Calculated properties

rhodium silicide (RhSi) in P2$_1$/c by PBE0 => computed minimum direct band gap 1.43 eV
CuAl2O4 in Fd-3m by r²SCANh => spin moment at the Cu site 0.75 Bohr magnetons
CGeV$_2$ in P6$_3$/mmc by SCAN => bulk modulus B 202 GPa; vs experiment: bulk modulus 165 GPa (MAX phase)
yttrium gallium garnet (Y$_3$Ga$_5$O$_{12}$) by PBE (remark: of the electrons alone, at long wavelengths) => optical refractive index 2.04, double refraction 0.000; vs experiment: refractive index 1.916 (at 1086.7 nm, minimum deviation)
B$_2$CsNbO$_6$ in Pmn2$_1$, using the r²SCAN-relaxed structure by QSGW with the vertex => computed band gap E$_g$ 6.65 eV
6H-Ba$_3$O$_9$Sb$_2$Zn by LDA => unit-cell edge length a 5.767 Å, c-axis length 14.301 Å; vs experiment: a = 5.857 Å (6-layer polytype, 295 K, powder X-ray diffraction)
Co3S4 in Fd-3m by r²SCANh => computed minimum direct band gap 1.80 eV
B2 thallium(I) chloride by r²SCAN+rVV10 => formation enthalpy -1.21 eV/atom; vs experiment: formation enthalpy -48.6 kcal/mol (298 K)
YTe3 in Cmcm by vdW-DF2 => unit-cell edge length a 4.536 Å, unit cell dimension b 27.014 Å, c-axis length 4.451 Å
hexagonal close-packed thulium by BLYP (remark: 4f moments left out) => spin moment at the Tm site 0.00 Bohr magnetons; vs experiment: ordered moment 7 μB (hexagonal, for Tm, neutron diffraction)
B1 magnesium sulphide by PBEsol => formation enthalpy -1.49 eV/atom; vs experiment: formation enthalpy -1.73 eV/atom (293 K)
wurtzite GaN in P63mc by r2SCAN => orientation-averaged shear modulus G 114 GPa, Young's modulus of a randomly oriented polycrystal 287 GPa, isotropic Poisson's ratio 0.257, elastic stiffness coefficient c$_{11}$ 363 GPa, elastic stiffness coefficient c$_{12}$ 133 GPa, elastic stiffness coefficient c$_{13}$ 95.0 GPa; vs experiment: shear modulus 123 GPa (isotropic average of measured elastic constants), Young's modulus 290 GPa, Poisson's ratio 0.18 (single crystal, 298 K), C11 390 GPa (298 K), C12 145 GPa (single crystal, 300 K), C13 106 GPa (single crystal, 300 K)